First-principles data

SevenNet-0 (machine-learned potential) gives intermetallic BaCaPb in P4/nmm, #129 (remark: doubtful: it relaxed to a cell whose proportions differ from the given one's by over 8%) a compression modulus of 25 GPa.

PET-MAD-S 1.6 (machine-learned potential) gives the hafnium titanium phosphide HfTi<sub>3</sub>P<sub>5</sub> in Cm, #8 a compression modulus of 104 GPa.

r²SCAN predicts that BaEuCu2Ga4 in Amm2 has a compression modulus of 55 GPa.

MACE-MPA-0 (machine-learned potential) gives the indium gallium scandium nitride In<sub>4</sub>GaScN<sub>6</sub> in Pmm2, #25 a compression modulus of 120 GPa.

PET-OMat-S (machine-learned potential) predicts that intermetallic MnCo<sub>4</sub>Ni<sub>4</sub> in I4/mmm, #139 has a compression modulus of 164 GPa.

SevenNet-0 (machine-learned potential) gives intermetallic Mo<sub>12</sub>NiPtGa<sub>2</sub> in Fm-3, #202 a compression modulus of 255 GPa.

rigid-ion Morse (force field) gives Mg<sub>2</sub>GeO<sub>4</sub> in Pbam, #55 a compression modulus of 176 GPa. When Mg2GeO4 (Pnma) is measured, the bulk modulus is 120 GPa (Brillouin spectroscopy).

PET-OMAD-S (machine-learned potential) gives Ga2AlTe4 in I-42m a compression modulus of 23 GPa.

GGA-PBEsol predicts that intermetallic Ba<sub>2</sub>AgIn<sub>2</sub> in C2/m, #12 has a compression modulus of 33 GPa.

HSE12s gives intermetallic Sc<sub>3</sub>CuAl<sub>2</sub> in P4/mmm, #123 a compression modulus of 83 GPa.

PET-OMAD-S (machine-learned potential) predicts that intermetallic TaRh<sub>2</sub>Al in P4/mmm, #123 has a compression modulus of 214 GPa.

PET-MAD-S 1.6 (machine-learned potential) gives MgPd7Sb2As2 in C2/m a compression modulus of 102 GPa.

PET-OMat-S (machine-learned potential) predicts that CsAgRuBrCl5 in P1 has a compression modulus of 10 GPa.

MACE-MPA-0 (machine-learned potential) predicts that intermetallic Pd<sub>3</sub>AuSn in C2/c, #15 has a compression modulus of 131 GPa.

MACE-MPA-0 (machine-learned potential) predicts that the lead cadmium selenide PbCd<sub>3</sub>Se<sub>4</sub> in I-42m, #121 has a compression modulus of 34 GPa.

GGA-PBEsol predicts that Mg<sub>2</sub>STe in I-42d, #122 has a compression modulus of 46 GPa.

MACE-MPA-0 (machine-learned potential) gives intermetallic PdRh<sub>2</sub>PtAg<sub>2</sub> in C2/m, #12 a compression modulus of 155 GPa.

PET-MAD-S 1.6 (machine-learned potential) predicts that CdInPSe in R3m, #160 has a compression modulus of 57 GPa.

PET-OMat-S (machine-learned potential) predicts that InGa<sub>2</sub>B<sub>2</sub>N<sub>5</sub> in P1, #1 has a compression modulus of 202 GPa.

PET-MAD-S 1.6 (machine-learned potential) gives MgZnSeTe in R3m a compression modulus of 47 GPa.

GGA-PBEsol gives TiFeH in Pmma a compression modulus of 202 GPa.

MEAM (force field) gives intermetallic Pt<sub>8</sub>Ni in I4/mmm, #139 a compression modulus of 277 GPa.

PET-OMat-S (machine-learned potential) gives the strontium iron cobalt nitride Sr<sub>2</sub>FeCoN<sub>4</sub> in Cmc2<sub>1</sub>, #36 a compression modulus of 91 GPa.

GAM predicts that AgIn<sub>2</sub>AsSe<sub>2</sub> in I-4m2, #119 has a compression modulus of 36 GPa.

GGA-PBEsol gives intermetallic Nb<sub>2</sub>CoNi<sub>3</sub> in P6<sub>3</sub>/mmc, #194 a compression modulus of 234 GPa.

PET-OMat-S (machine-learned potential) gives Y<sub>3</sub>Pt<sub>2</sub>PdIn<sub>2</sub>Sn in Amm2, #38 a compression modulus of 94 GPa.

SevenNet-l3i5 (machine-learned potential) gives intermetallic V<sub>3</sub>Mo<sub>8</sub> in C2/m, #12 a compression modulus of 254 GPa.

r²SCAN gives TaAu5 in Amm2 a compression modulus of 168 GPa.

MACE-MPA-0 (machine-learned potential) gives intermetallic Co<sub>6</sub>Cu<sub>2</sub>AgAl<sub>6</sub> in Fmmm, #69 (remark: doubtful: it relaxed to a cell whose proportions differ from the given one's by over 8%) a compression modulus of 151 GPa.

GGA-PBEsol predicts that Zn3Se2Te in Cc has a compression modulus of 59 GPa.

EAM (force field) gives Pt5Ag in Cmmm a compression modulus of 265 GPa.

MEAM (force field) gives intermetallic CoCu<sub>6</sub> in R-3m, #166 a compression modulus of 155 GPa.